Simulation summary

Within r2SCAN, Ni2ZrSi2 in I4/mmm is found to have a volume of 13.6 Å³ per atom. In the lab, Ni2ZrSi2 (I4/mmm) shows a volume of 13.61 Å³/atom (diffraction).
rock-salt YN in Fm-3m (under biaxial strain of -1% in the (111) plane) was studied in MACE-MPA-0+D3(BJ) (machine-learned potential), where its volume equals 14.3 Å³ per atom. Experimentally, unstrained YN (Fm-3m) has a volume of 14.50 Å³/atom (diffraction).
In2Ag2Sn3 in I4/mmm was studied in r2SCAN, where its volume equals 23.7 Å³ per atom.
Within BLYP, Li in I4/mmm is found to have a volume of 20.0 Å³ per atom. When Li (Im-3m) is measured, the volume is 21.61 Å³/atom (293 K, diffraction).
Within MACE-MPA-0 (machine-learned potential), HfSiO4 in F-43m is found to have a volume of 23.4 Å³ per atom. Experimentally, HfSiO4 (I41/amd) has a volume of 10.73 Å³/atom (diffraction).
Ga2Se2Te in I41md (-0.5% biaxial strain in the (100) plane) was studied in MS2, where its volume equals 28.8 Å³ per atom. When unstrained Ga2Se2Te (I41md) is measured, the volume is 28.26 Å³/atom (diffraction).
Within r2SCAN, Hf4GaGeB2 in P-6m2 is found to have a volume of 17.3 Å³ per atom.
Within PBEsol, YbNiIn2 in Cmcm (-2% uniaxial strain along [010]) is found to have a volume of 20.0 Å³ per atom. Experimentally, unstrained YbNiIn2 (Cmcm) has a volume of 21.08 Å³/atom (diffraction).
Within MACE-MPA-0 (machine-learned potential), CuNi3 in Pmmn is found to have a volume of 11.2 Å³ per atom.
Cd3Hg2ZnTe6 in Cm was studied in PBEsol, where its volume equals 33.0 Å³ per atom.
In7GaAs4Bi4 in Pm (uniaxial [010] strain of -1%) was studied in r2SCAN, where its volume equals 32.4 Å³ per atom.
Al5Rh2Ta in I4/mmm was studied in r2SCAN, where its volume equals 14.7 Å³ per atom.
Within MACE-MPA-0 (machine-learned potential), Al8N3As4Sb in P3m1 (remark: doubtful: it relaxed to a cell whose proportions differ from the given one's by over 8%) is found to have a volume of 18.3 Å³ per atom.
GaRhZr in P6_3/mmc was studied in OFR2, where its volume equals 16.1 Å³ per atom.
Within PBEsol, As3Se2S2 in C2/m is found to have a volume of 22.9 Å³ per atom.
Within MACE-MPA-0+D3(BJ) (machine-learned potential), S in P3_221 (external pressure of 1 GPa) is found to have a volume of 23.9 Å³ per atom. Measurements on S (Fddd) at ambient pressure find a volume of 25.52 Å³/atom (diffraction).